We ran PBEsol on MgAlB$_4$ [P6/mmm, #191] (1/1 SL) and found that its density of states within about 0.4 eV of the Fermi level is 0.117 states/eV per atom, its Drude plasma energy (mean over directions) is 6.290 eV, its Drude plasma energy (in the basal plane) is 6.588 eV, its Drude plasma energy (along c) is 5.648 eV, its resistivity times mean free path, ρλ (mean over directions) is 14.31 10⁻¹⁶ Ω m² and its resistivity times mean free path, ρλ (in the basal plane) is 13.38 10⁻¹⁶ Ω m².
We ran LDA on Pb5S4Te [R-3m] and found that its theoretical band gap is 0.16 eV.
We ran LDA on NiAlGe [F$\bar{4}$3m, #216] (at 16 GPa) and found that its volume is 12.8 Å³/atom.
When Y$_2$InAlN$_4$ [P3m1, #156] is calculated with PET-OMAD-S (machine-learned potential), the volume is 15.4 Å³/atom.
We ran r²SCAN+D3(BJ) on In$_2$TeS$_4$ [C2/m, #12] (-2.25% biaxial strain in (001), no Poisson relaxation) (remark: without LO-TO splitting) and found that its highest zone-center phonon frequency is 359 cm-1.
We ran Hartree-Fock on Ga$_2$Al$_4$AsSb$_5$ [P3m1, #156] and found that its volume is 29.2 Å³/atom.
We ran r2SCAN on ZrTiZn [I4mm, #107] and found that its density of states within about 0.2 eV of the Fermi level is 0.936 states/eV per atom and its mean Fermi velocity is 2.950 10⁵ m/s.
As measured, unstrained ZrS3 (ZrSe3 type, P21/m) has a smallest direct gap of 2.57 eV (single crystal, E perpendicular to b, optical absorption). We ran HISS+SOC on ZrS$_3$ [P2$_1$/m, #11] (+3% strain along the [010] axis, no transverse cell relaxation) and found that its theoretical smallest direct gap is 2.604 eV.
We ran SevenNet-l3i5 (machine-learned potential) on Mg2ZnCdSn2O8 [Imm2] (remark: without LO-TO splitting) and found that its highest zone-center phonon frequency is 646 cm-1.
We ran SG4 on GaAl$_4$N$_2$P$_3$ [I$\bar{4}$m2, #119] ((001) in-plane biaxial strain of -0.8%) and found that its energy relative to the unstrained cell is 0.951 meV/atom and its mean in-plane stress, positive in tension is -1.205 GPa.
In the lab, La2Cu2In (P4/mbm) shows a volume of 24.39 Å³/atom (diffraction). When La$_2$Cu$_2$In [Immm, #71] is calculated with HSE06, the volume is 24.3 Å³/atom.
When Mg$_4$InGaSb$_2$N$_8$ [Pm, #6] is calculated with r2SCAN, the volume is 13.4 Å³/atom.
We ran LDA (VWN) on CaAuB [P-6m2] (on the lattice of CaIrB) and found that its density of states within about 0.2 eV of the Fermi level is 0.591 states/eV per atom.
When Mg2PAs3 [Cmc21] is calculated with N12, the lowest optical phonon at the zone centre (negative if imaginary) is 41.05 cm⁻¹.
When Lu3Ru2In [P4/mmm] is calculated with HISS, the theoretical band gap is 0.00 eV.
When Ca$_6$PtAg [Amm2, #38] (+0.75% strain applied along the [010] axis) is calculated with PET-OMAD-S (machine-learned potential), the volume is 31.1 Å³/atom.
When Cs$_2$PdH$_4$ [P4$_2$/mnm, #136] is calculated with PBEsol, the volume is 23.4 Å³/atom.
We ran LDA on HfFe$_4$Au [F$\bar{4}$3m, #216] and found that its volume is 12.5 Å³/atom.
We ran SCAN on ZrVB4 [P6/mmm] (1 + 1 superlattice) and found that its density of states within about 0.4 eV of the Fermi level is 0.312 states/eV per atom.
We ran PBEsol on Ca$_2$PtPd [Fm$\bar{3}$m, #225] and found that its volume is 20.4 Å³/atom.
We ran r2SCAN on LiO [C2/m, #12] (-1.2% strain applied along the [010] axis) and found that its energy relative to the unstrained cell is 0.602 meV/atom and its uniaxial stress, positive in tension is -1.150 GPa.
We ran TASK on Li$_2$SrCaBi$_2$ [P$\bar{3}$m1, #164] and found that its hole mass (harmonic mean over directions) is 0.210 m_e.
We ran PBEsol on Zr$_2$InAl [P4/mmm, #123] and found that its bulk modulus is 107 GPa.
When Zr$_2$PdAl$_2$ [P4/mbm, #127] is calculated with PBEsol, the theoretical band gap is 0.00 eV.
When NiCuIn [Amm2, #38] is calculated with PBEsol, the density of states within about 0.2 eV of the Fermi level is 0.436 states/eV per atom, the shear modulus (Hill average) is 49.73 GPa, the Young's modulus (Hill average) is 130.7 GPa, the Poisson's ratio (Hill average) is 0.314, the longitudinal speed of sound in a polycrystal is 4.696 km/s and the transverse speed of sound in a polycrystal is 2.444 km/s.
We ran LDA on Ba2LaTaO6 [C2/m] and found that its volume is 15.5 Å³/atom.
In experiments on unstrained SiO2 (P42/mnm), the optical gap is 8.75 eV (single crystal, 290 K, optical absorption threshold). When stishovite (SiO$_2$) [P4$_2$/mnm, #136] (-3% strain applied along the [100] axis) is calculated with B1WC, the theoretical band gap is 7.54 eV.
When ScO2 [Immm] is calculated with WC, the volume is 10.8 Å³/atom.
When AgInP$_2$Se$_5$S [P1, #1] is calculated with rVV10 (remark: doubtful), the hole mass (harmonic mean over directions) is 0.778 m_e.
When LaNi$_2$PN [Cmcm, #63] is calculated with SOGGA11, the density of states within about 0.4 eV of the Fermi level is 0.710 states/eV per atom.
We ran r2SCAN on Ta$_{10}$MoW [C2/m, #12] ((001) in-plane biaxial strain of +0.75%) and found that its longest distance from Mo to its first shell of neighbours is 2.876 Å and its strain normal to the (001) plane is -0.845 %.
We ran PBEsol on GaB$_4$N$_3$P$_2$ [Imm2, #44] (remark: doubtful) and found that its static dielectric constant is 11.3.